Calculated properties

* Ca3N2 in Ia-3: DFT (r2SCAN) average volume per atom 18 Å³ per atom
* VNiP in Pnma: DFT (LDA) average volume per atom 11 Å³ per atom
* rhombohedral Nb3N2 in R-3c: hybrid DFT (HSE06) average volume per atom 12 Å³ per atom
* red bronze Mo3KO9 in C2/m: DFT (r2SCAN) average volume per atom 14 Å³ per atom; vs experimental value: volume 13.59 Å³/atom (diffraction)
* Lu2Fe3Al in R-3m: DFT (r2SCAN) average volume per atom 16 Å³ per atom
* orthorhombic Bi6Ni10Sr in Pnma: DFT (r2SCAN) average volume per atom 19 Å³ per atom
* Ag2MgGeS4 in I-4: hybrid DFT (HSE06) average volume per atom 23 Å³ per atom
* monoclinic La2C3N6 in C2/c: DFT (r2SCAN) average volume per atom 14 Å³ per atom
* cubic Pd2La2O7 in Fd-3m: r2SCAN+rVV10 average volume per atom 13 Å³ per atom
* monoclinic SnLiF5 in C2/c: DFT (r2SCAN) average volume per atom 14 Å³ per atom
* rhombohedral CaCN2 in R-3m: hybrid DFT (HSE06) average volume per atom 15 Å³ per atom; vs experimental value: volume 14.54 Å³/atom (diffraction)
* Mg2Si5N8 in Pmn21: DFT (r2SCAN) average volume per atom 12 Å³ per atom
* SrRh in R-3m: DFT (r2SCAN) average volume per atom 33 Å³ per atom
* tetragonal SrSe2S in P-421m: r2SCAN+rVV10 average volume per atom 25 Å³ per atom
* ZrZn3 in P63/mmc: DFT (r2SCAN) average volume per atom 16 Å³ per atom
* trigonal Sc2NH in P3m1: DFT (PBEsol) average volume per atom 12 Å³ per atom
* cubic ZnCo2Si in Fm-3m: DFT (r2SCAN) average volume per atom 11 Å³ per atom
* spinel Cr2HgSe4: DFT (r2SCAN) average volume per atom 23 Å³ per atom
* hexagonal Ti3Hf in P63/mmc: r2SCAN+rVV10 average volume per atom 18 Å³ per atom
* tetragonal Al2ZnTe4 in I-4: hybrid DFT (HSE06) average volume per atom 31 Å³ per atom
* orthorhombic ZrCuKSe3 in Cmcm: DFT (r2SCAN) average volume per atom 24 Å³ per atom
* MgHf3Pt2 in Fd-3m: DFT (r2SCAN) average volume per atom 19 Å³ per atom
* orthorhombic Ni4Sr3As4 in Immm: r2SCAN+rVV10 average volume per atom 19 Å³ per atom
* In8Mo12O47(CO) in P1, no spin: DFT (r2SCAN) average volume per atom 18 Å³ per atom